Calculated properties

At the LDA level, Bi at the Ge position (Bi_Ge) (site 2 of 4) in ordered Sn₀.₁₂₅Si₀.₃₇₅Ge₀.₅ (space group No. 156) (1 out of 16) shows an electronic density of states near the Fermi level (within about 0.4 eV) of 0.166 states/eV per atom.

According to LDA, NbWMo₂Se₈ (space group No. 156) has an electronic density of states near the Fermi level (within about 0.4 eV) of 0.220 states/eV per atom.

According to LDA, Co₇Al₉ (space group No. 221) has an electronic density of states near the Fermi level (within about 0.4 eV) of 0.556 states/eV per atom, a spin polarization near the Fermi level of 9.43 % and a maximum spin magnetic moment on a single atom of 0.303 Bohr magnetons.

At the PBE level, WTi3Si4 (space group Pmm2) shows an electronic density of states near the Fermi level (within about 0.4 eV) of 0.575 states/eV per atom.

According to PBEsol, a neutral vacancy on the Bi sublattice (V_Bi) in zinc-blende gallium bismuthide (32-atom host supercell) has an electronic density of states near the Fermi level (within about 0.4 eV) of 0.387 states/eV per atom.

At the optB88-vdW level, AgPt₃Au₂ (space group No. 5) shows an electronic density of states near the Fermi level (within about 0.4 eV) of 0.783 states/eV per atom.

According to PBEsol, a neutral Bi-on-Sb antisite (site 3 of 3) in BiSb3Te6 (space group Cm) (30-atom cell) has an electronic density of states near the Fermi level (within about 0.4 eV) of 0.176 states/eV per atom.

At the PBEsol level, Si at the Ge position (Si_Ge) in Li₄Ag₂ZnGe (space group No. 160) (1 out of 4) shows an electronic density of states near the Fermi level (within about 0.4 eV) of 0.271 states/eV per atom.

According to PBE, a neutral Ta vacancy in C15 TaV2 (space group Fd-3m) (24-atom cell) (remark: doubtful: the average over energy may be far from the value at the Fermi level itself, and can even change the other way) has an electronic density of states near the Fermi level (within about 0.4 eV) of 1.256 states/eV per atom.

According to r²SCAN+rVV10, Sn at the Mo position (Sn_Mo) (site 1 of 2) in ordered Mo₀.₅W₀.₅N (space group No. 187) (16.7% Sn doping) has an electronic density of states near the Fermi level (within about 0.4 eV) of 0.467 states/eV per atom.

According to r2SCAN, tetragonal WSi2 (space group I4/mmm) (under -3.6% of biaxial strain in the (001) plane) has an electronic density of states near the Fermi level (within about 0.4 eV) of 0.124 states/eV per atom.

At the PBE level, Sn at the In position (Sn_In) (next to 1 S and 3 Te) in In₂Te₂S (space group No. 8) (1 out of 12) shows an electronic density of states near the Fermi level (within about 0.4 eV) of 0.187 states/eV per atom.

At the PBE level, neutral Ti on the Hf site (Ti_Hf) in ordered Hf₀.₅Ti₀.₅Si₂ (space group No. 22) (36-atom host supercell) shows an electronic density of states near the Fermi level (within about 0.4 eV) of 0.340 states/eV per atom.

According to vdW-DF, NbWS3Se (space group P3m1) has an electronic density of states near the Fermi level (within about 0.4 eV) of 0.381 states/eV per atom.

According to PBE, TiSnS₂Te₂ (space group No. 156) has an electronic density of states near the Fermi level (within about 0.4 eV) of 0.422 states/eV per atom.

At the PBE level, TaSiAs (space group No. 129) shows an electronic density of states near the Fermi level (within about 0.4 eV) of 0.238 states/eV per atom.

According to PBE, iridium has an electronic density of states near the Fermi level (within about 0.4 eV) of 1.002 states/eV per atom, a ħω_p (directional average) of 10.37 eV and an orientation-averaged ρλ product of 3.745 10⁻¹⁶ Ω m². In the lab, Ir (Fm-3m) shows a product of resistivity and mean free path of 3.8 10⁻¹⁶ Ω m² (film, 295 K, by Fuchs' model, Fuchs-Sondheimer fit of resistivity against thickness).

According to revPBE, O at the N position (O_N) (site 2 of 3) in Ti₄NbN₅ (space group No. 166) (20% O doping) has an electronic density of states near the Fermi level (within about 0.4 eV) of 0.483 states/eV per atom.

According to revPBE+D3(BJ), neutral Si on the Se site (Si_Se) in a sheet of HgSiCSe (36-atom simulation cell, biaxially strained in-plane by +1.5%) has an electronic density of states near the Fermi level (within about 0.4 eV) of 0.289 states/eV per atom.

At the PBEsol level, TaNbWP3 (space group Amm2) shows an electronic density of states near the Fermi level (within about 0.4 eV) of 0.329 states/eV per atom.

According to r2SCAN, ordered TaW₀.₅Mo₀.₅P₂ (space group No. 8) has an electronic density of states near the Fermi level (within about 0.4 eV) of 0.396 states/eV per atom.

According to PW91, Ba3ZrRu2O9 (space group P63/mmc) has an electronic density of states near the Fermi level (within about 0.4 eV) of 0.450 states/eV per atom.

According to r²SCAN+D3(BJ), Ga at the Be position (Ga_Be) in BeGeAs₂ (space group No. 160) (1 out of 7) has an electronic density of states near the Fermi level (within about 0.4 eV) of 0.114 states/eV per atom.

At the PBEsol level, Zr₃C₂(0001) surface (space group No. 167) (d_slab = 8.0 Å) shows an electronic density of states near the Fermi level (within about 0.4 eV) of 0.869 states/eV per atom.

According to PBEsol, Pd₆InPb (space group No. 123) (remark: doubtful) has an electronic density of states near the Fermi level (within about 0.4 eV) of 0.522 states/eV per atom.

At the r2SCAN level, NbW₂MoS₈ (space group No. 25) shows an electronic density of states near the Fermi level (within about 0.4 eV) of 0.213 states/eV per atom.

At the GFN1-xTB (tight binding) level, Si₂CGe (space group No. 156) shows an electronic density of states near the Fermi level (within about 0.4 eV) of 0.106 states/eV per atom.

At the PBE level, Sn2Si4C5Ge (space group Cm) shows an electronic density of states near the Fermi level (within about 0.4 eV) of 0.061 states/eV per atom.

At the LDA level, Co at the Fe position (Co_Fe) in FeNbSe₄ (space group No. 187) (1 out of 4) shows an electronic density of states near the Fermi level (within about 0.4 eV) of 0.708 states/eV per atom, a spin polarization near the Fermi level of -14.08 %, a cell spin magnetic moment of 5.178 Bohr magnetons and a maximum spin magnetic moment on a single atom of 1.748 Bohr magnetons.

According to r2SCAN, Nb substituting for Hf in HfMoC2 (space group P-3m1) (1 in 9) has an electronic density of states near the Fermi level (within about 0.4 eV) of 0.385 states/eV per atom.

At the WC level, Y₂AsBr₃ (space group No. 123) shows an electronic density of states near the Fermi level (within about 0.4 eV) of 0.245 states/eV per atom.

At the LDA level, Zr at the La position (Zr_La) in lanthanum hexaboride (space group No. 221) (1 out of 4) shows an electronic density of states near the Fermi level (within about 0.4 eV) of 0.151 states/eV per atom.